Crystal; Space group; Case; Method; Remark; Result; measured
C₁₀H₁₂P₂O₈S₂; P-1, #2; -; DFT-LDA; doubtful; hole conductivity effective mass (directional harmonic mean) 5.372 m₀; -
MnPtO₃; R-3, #148; -; GGA-PBEsol; -; calculated minimum direct band gap 0.859 eV; -
Y₂C₃N₆; C2/m, #12; -; PET-MAD-S 1.6 (machine-learned potential); -; "G_VRH 44.46 GPa; Hill Young's modulus E_H 116.5 GPa; VRH Poisson's ratio 0.311; longitudinal wave velocity of the polycrystalline aggregate 6.786 km s⁻¹; polycrystalline transverse sound velocity 3.556 km s⁻¹; elastic-constant Debye temperature T_D 506.4 K"; -
Zr₂RuNiBi₂; I-42d, #122; -; HSE; -; volume per atom 20.8 Å^3/atom; -
Cu₉AuSn₂; P4/mmm, #123; -; GGA-PBEsol; -; lowest optical-branch frequency at the BZ center (negative for an imaginary mode) 64.13 cm⁻¹; -
RuCuZn2; P4/mmm; -; r²SCAN; -; "near-Fermi-level density of states (DOS, window half-width ≈ 0.2 eV) 0.364 states/eV per atom; average electron speed at the Fermi level 4.874 10⁵ m/s"; -
ZrV₂S₄; Cm, #8; in the ZrV₂Se₄ lattice; DFT-LDA; -; net magnetization 0.01 μB per atom; -
Si4CSn2Ge; P1; Cm order with 100% unlike pairs; LAK; -; near-Fermi-level density of states (DOS, window half-width ≈ 0.4 eV) 0.144 states/eV per atom; -
BaZnGa₂Ge; F222, #22; I-4m2 ordering; OFR2; -; near-Fermi-level density of states (DOS, window half-width ≈ 0.4 eV) 0.319 states/eV per atom; -
W8Pt; I4/mmm; -; PET-MAD-S 1.6 (machine-learned potential); -; "C44 131.0 GPa; VRH Poisson's ratio 0.311; longitudinal wave velocity of the polycrystalline aggregate 4.556 km s⁻¹; polycrystalline transverse sound velocity 2.386 km s⁻¹; elastic-constant Debye temperature T_D 316.2 K"; -
Sn7S2Se2Te3; R-3m; +2.4% biaxial strain in the (0001) plane; r²SCAN; -; lattice strain perpendicular to the (0001) planes -2.492 %; -
C₂₂H₁₆N₂; P2₁/c, #14; -; HSE06+D3; doubtful: two programs disagree under rVV10; b-axis length 7.625 Å; a = 9.059, b = 7.515, c = 12.102 Å (single crystal, 120 K, single-crystal X-ray diffraction, on the paper's own axes)
YNiCu; Pmma; +2% biaxial strain in the (100) plane, other dimensions held; GGA-PBEsol; -; "near-Fermi-level density of states (DOS, window half-width ≈ 0.2 eV) 0.650 states/eV per atom; energy difference ΔE with respect to the unstrained lattice 7.620 meV per atom; half-trace of the in-plane stress tensor (compression negative) 3.692 GPa"; -
Rb₂CoF₄; I4/mmm, #139; -1% strain applied along the [110] axis; GGA-PBEsol; -; "near-Fermi-level density of states (DOS, window half-width ≈ 0.2 eV) 0.743 states/eV per atom; spin polarization near E_F -100 %; largest local magnetic moment (spin contribution) 2.671 μ_B; energy difference ΔE with respect to the unstrained lattice 0.429 meV per atom; uniaxial stress (tension positive) -0.684 GPa"; -
SnSe; P6₃/mmc, #194; -; rev-vdW-DF2; -; volume per atom 27.7 Å^3/atom; SnSe (Fm-3m): volume = 27.27 Å³/atom (diffraction)
Zr2W2N3; C2/m; +1.6% uniaxial strain along [100]; PET-OMat-S (machine-learned potential); -; "energy difference ΔE with respect to the unstrained lattice 2.662 meV per atom; uniaxial stress (tension positive) 4.283 GPa"; -
Ru3Ga2B2; Cmmm; -; PET-MAD-S 1.6 (machine-learned potential); -; lowest optical-branch frequency at the BZ center (negative for an imaginary mode) -49.81 cm⁻¹; -
K₂CdSiTe₄; Fmm2, #42; (010) in-plane biaxial strain of +1.5%; HSE; -; volume per atom 34.5 Å^3/atom; -
CoCuAl₂; I4/mmm, #139; -; r²SCAN; -; "unit-cell edge length a 4.037 Å; cell parameter along the c axis 11.81 Å; density 6.091 g/cm3; mean nearest-neighbour distance 2.464 Å; minimum first-shell distance around Al 2.454 Å; distance from Al to its farthest first-shell neighbor 2.952 Å"; -
SnGe3Te4; R-3m; -; N12; -; volume per atom 27.1 Å^3/atom; -
Pb3HgSSe3; Pm; -; HSE; -; calculated band gap E_g 1.06 eV; -
MgCd₂Hg₂Te₅; C2/m, #12; -; GGA-PBEsol; -; near-Fermi-level density of states (DOS, window half-width ≈ 0.2 eV) 0.436 states/eV per atom; -
C₄H₈N₂O₂S; P-1, #2; -; r2SCAN+D3(BJ); doubtful; hole conductivity effective mass (directional harmonic mean) 3.784 m₀; -
Mn; P63/mmc; at 10 GPa; MS2; -; near-Fermi-level density of states (DOS, window half-width ≈ 0.2 eV) 1.141 states/eV per atom; -
FeCl₂; R-3m, #166; -; optB88-vdW; -; "C12 24.55 GPa; C13 15.55 GPa; C33 36.77 GPa; C44 8.65 GPa; largest local magnetic moment (spin contribution) 3.573 μ_B; VRH Poisson's ratio 0.291"; ordered moment = 4.4 μB (hexagonal, for Fe, neutron diffraction)
Co₃Al₄; I4/mmm, #139; +1.5% equibiaxial strain in (001), other strain components zero; PBEsol+DMFT; -; calculated band gap E_g 0.00 eV; -
SrYF₅; Immm, #71; -; PET-MAD-S 1.6 (machine-learned potential); -; "G_VRH 17.93 GPa; Hill Young's modulus E_H 48.93 GPa; VRH Poisson's ratio 0.364; longitudinal wave velocity of the polycrystalline aggregate 5.067 km s⁻¹; polycrystalline transverse sound velocity 2.342 km s⁻¹; elastic-constant Debye temperature T_D 290.8 K"; -
VNiSi3; P2/m; -; MACE-MPA-0 (machine-learned potential); -; lowest optical-branch frequency at the BZ center (negative for an imaginary mode) 57.18 cm⁻¹; -
MgAl₂O₄ spinel; -; -; DSH; -; "R(589 nm) 5.089 %; index of refraction at 589 nm 1.583; Im(ñ) at 589 nm 0.000; index of refraction at 193 nm 1.672; Im(ñ) at 193 nm 0.000"; refractive index = 1.72 (spinel, visible light)
InBr; Cmcm, #63; (010) in-plane biaxial strain of -1.5%; HSEsol; -; calculated band gap E_g 0.84 eV; unstrained InBr (Cmcm): band gap = 2.13 eV (single crystal, 2 K, wavelength-modulated absorption)
TaSiAs; P3₁12, #151; -; PET-OMat-S (machine-learned potential); -; formation enthalpy -0.22 eV atom⁻¹; -
Sr₂GeO₂Te₂; C2/m, #12; at 1.5 GPa; GGA-PBEsol; -; hole conductivity effective mass (directional harmonic mean) 0.333 m₀; -